Crystal, Space group, System, Theory, Remark, Maximum zone-center phonon frequency (no LO-TO splitting) [cm^-1], measured
AlB2-type TiB2, P6/mmm, -2.25% uniaxial strain along [11-20], optB86b-vdW, without LO-TO splitting, 950, -
Sr2Cd3O5, Immm, on the lattice of Sr2Zn3O5, GGA-PBEsol, without LO-TO splitting, 788, -
gamma′-trinickel aluminide, -, -, GGA-PBEsol, without LO-TO splitting, 343, -
K3AlGa2O6, C2/m, -, r²SCAN, without LO-TO splitting, 586, -
fergusonite LaNbO4, C2/c, -1.2% biaxial strain in the (001) plane, r²SCAN, without LO-TO splitting, 802, "unstrained LaNbO4 (monoclinic fergusonite, C2/c): highest zone-centre phonon 803.4 cm⁻¹ (powder, 300 K, Raman spectroscopy)"
Zr2SnS5Se, P3m1, at 3 GPa, HSE06+D3(BJ), without LO-TO splitting, 384, -
rhombohedral Na₂LiRhCl₆, R3, "+1.6% strain along [0001], no Poisson relaxation", GGA-PBEsol, without LO-TO splitting, 330, -
orthorhombic Cd₂Hg₂SSeTe₂, Cmm2, -, Stillinger-Weber (force field), without LO-TO splitting, 331, -